* TiRhGa [P63/mmc]: DFT-r2SCAN density 8.42 g/cm3, signed distance to the hull of all other phases (positive above) 20 meV/atom, crystal binding energy relative to isolated atoms 5.11 eV/atom, density of states at the Fermi energy 0.55 per eV per atom
* Ge2N2O [Cmc2_1]: DFT-r2SCAN density 4.55 g/cm3, signed distance to the hull of all other phases (positive above) 4 meV/atom, crystal binding energy relative to isolated atoms 4.69 eV/atom
* potassium ferrite [Pna2_1], transition: Néel: r2SCAN+U fit to orders, Monte Carlo T_N (fit to magnetic configurations) 784 K; vs expt.: KFeO2 (Pbca): Néel temperature 1000 K (roughly, by neutron diffraction, on a powder)
* CaMgSn [Pnma]: DFT-r2SCAN mean atomic volume 26.9 Å³/atom; vs expt.: volume 26.68 Å³/atom (diffraction)
* ordered Mg0.5Zn0.5S [I-42d]: G₀W₀@r2SCAN, before the exciton calculated Eg (G0W0, no excitonic correction) 4.55 eV
* Cu5SmSn [Pnma]: DFT-PBEsol f → unoccupied band transition energy within Hubbard-I 5.4 eV
* LiFe(PO4)F [P-1], start: r²SCAN: DFT (r2SCAN) band gap of the r2SCAN starting point for G0W0 1.81 eV
* CoCrLi2O4 [Imma]: r2SCAN+U calculated band-gap energy 2.17 eV
* MnTiV [Cmcm]: DFT-r2SCAN total magnetic moment per atom 0.11 μB per atom
* vanadium(II) fluoride [Pa-3]: r2SCAN+U+rVV10 E_f -2.99 eV/atom
* CuMn3Ti4 [Im-3m]: DFT-r2SCAN E_f -0.09 eV/atom
* LaIrSi [P4/nmm], no spin: DFT-PBE density 9.09 g/cm3, crystal binding energy relative to isolated atoms 6.31 eV/atom, density of states at the Fermi energy 0.22 per eV per atom
* F2LiLuO [Pca2_1]: DFT-HSE06 calculated smallest direct gap 6.82 eV
* Mg3PtS7Si [P6_3]: r2SCANh E_f -1.11 eV/atom
* Br5Cs3Hg [Pnma]: r2SCAN+rVV10 density 4.61 g/cm3, signed distance to the hull of all other phases (positive above) 6 meV/atom, crystal binding energy relative to isolated atoms 2.72 eV/atom
* ordered Hf0.5Ti0.5O2 [C2/m]: DFT-r2SCAN E_f -3.51 eV/atom; vs expt.: HfTiO4 (orthorhombic alpha-PbO2 type, disordered, Pbcn): formation enthalpy -2034 kJ/mol (powder, 298 K, oxide-melt solution calorimetry with tabulated oxide enthalpies)
* LuNaO2 [R-3m]: DFT-r2SCAN optical dielectric constant calculated with r2SCAN 3.42
* Ti2Fe2Sn [P4/mbm]: DFT-r2SCAN largest atomic magnetic moment 2.26 Bohr magnetons, Js 0.49 T, abs(P(EF)) 3 %, energy gain of the FM state over the most stable alternative spin configuration 12 meV per magnetic atom
* GdCoC [P42/mmc]: DFT-r2SCAN total magnetic moment per atom 0.00 μB per atom
* ordered Mg0.5Cd0.5Pd [P4/mmm], non-spin-polarized: DFT-r2SCAN bulk modulus K 116 GPa
* CuLi2P [P6_3/mmc]: DFT-HSE06 E_f -0.65 eV/atom
* F2O4SSr2 [I-42m]: DFT-r2SCAN E_f -2.93 eV/atom
* GeLi2Mg [F-43m]: DFT-PBE density 2.74 g/cm3, crystal binding energy relative to isolated atoms 2.45 eV/atom, density of states at the Fermi energy 0.04 per eV per atom
* As2Cu4P6Si [P-1]: DFT-HSE06 total magnetic moment per atom 0.00 μB per atom
* BeLiN [P6_3/mmc]: DFT-PBE total magnetic moment per atom 0.00 μB per atom
* KO5PTc [C2/c]: PBE0 PBE0 band gap 3.17 eV
* InNi2O6Ru [R3], transition: Curie: r2SCAN linear response Weiss constant θ from linear-response Jij -471 K
* lanthanum beryllate [C2/c]: DFT-r2SCAN mean atomic volume 11.4 Å³/atom
* Al4Ga5Pd2Th3 [Immm]: DFT-r2SCAN density 8.30 g/cm3, signed distance to the hull of all other phases (positive above) 84 meV/atom, crystal binding energy relative to isolated atoms 4.56 eV/atom, density of states at the Fermi energy 0.30 per eV per atom
* BCLi6Pr2 [C2/m]: r2SCAN+rVV10 mean atomic volume 21.8 Å³/atom
* FeGaPtRh [I-4m2]: DFT-r2SCAN density 12.69 g/cm3, signed distance to the hull of all other phases (positive above) 9 meV/atom, crystal binding energy relative to isolated atoms 5.18 eV/atom, density of states at the Fermi energy 0.23 per eV per atom
* rubidium bromate [R3m], start: HSE06: GW (G₀W₀@HSE06) calculated band-gap energy 7.41 eV